Simulation summary

formula & space group & case & functional & remark & energy of formation [eV/atom] & lab value \\
\hline
ordered AlP$_{0.375}$As$_{0.625}$ & Cm, no. 8 & Cm ordered phase, 33% dissimilar pairs & WC & doubtful: it includes the strain energy of another functional's geometry & -0.5 & - \\
NaLiB2O4 & C2 & - & MACE-MPA-0 (machine-learned potential) & - & -2.4 & - \\
Fe$_{2}$Co$_{3}$MnNi$_{2}$ & Pmmm, no. 47 & - & rVV10 & doubtful: it includes the strain energy of another functional's geometry & 0.0 & - \\
CuWSe$_{4}$ & P$\bar{1}$, no. 2 & - & TPSS & doubtful: it includes the strain energy of another functional's geometry & -0.1 & - \\
Ti$_{2}$TaC$_{2}$Si & P6$_{3}$mc, no. 186 & - & DFT (PBE) & - & -0.8 & - \\
ordered Ti$_{0.6}$Zr$_{0.4}$N & R$\bar{3}$m, no. 166 & - & DFT (PBE) & doubtful: it includes the strain energy of another functional's geometry & -1.7 & - \\
A15 Nb$_{3}$Sn & - & - & DFT (PBE) & doubtful: it includes the strain energy of another functional's geometry & -0.1 & NbSn0.3333 (alloy, Pm-3n): formation enthalpy -21.59 kJ/mol (298 K, Knudsen effusion mass spectrometry at high temperature) \\
TiCoPt$_{3}$Si$_{10}$ & R3m, no. 160 & - & AM05 & doubtful: it includes the strain energy of another functional's geometry & -0.5 & - \\